Simulation summary

Q: What does r2SCAN+rVV10 give for monoclinic NaBO2 in P21, #4?
A: The average volume per atom is 10.1 Å³ per atom.
In experiments on NaBO2 (R-3c), the volume is 11.08 Å³/atom (diffraction).

Task: estimate the r2SCAN+U+rVV10 result for monoclinic Ni2MnCl6 in C2/m, #12.
Answer: highest magnetic moment on any atom 4.48 μB, saturation magnetisation μ_0M_s 0.00 T and energy change from FM to the most stable non-FM ordering -1 meV per magnetic atom

Task: estimate the HSE06 result for cubic RhPSe in P213, #198.
Answer: computed minimum direct band gap 2.11 eV

Task: estimate the r2SCAN result for tetragonal KMgIr4ZnAs2 in P4/mmm, #123 (spin-paired calculation).
Answer: E_f -0.34 eV atom⁻¹

Q: What does PBE give for baddeleyite-type NbON in P21/c?
A: The E_f is -1.73 eV atom⁻¹.

Task: estimate the spin-polarised G0W0@HSE06 result for CuCr2O4 in I41/amd (start: HSE06).
Answer: height of the lowest empty d state above the conduction band bottom from one-shot GW on top of HSE06 0.00 eV

Task: estimate the r2SCAN result for tetragonal CaPd4Cd3 in I4/mmm, #139.
Answer: computed bandgap 0.00 eV

Task: estimate the HSE06 result for orthorhombic LiAlTe2 in Pna21, #33.
Answer: computed bandgap 3.13 eV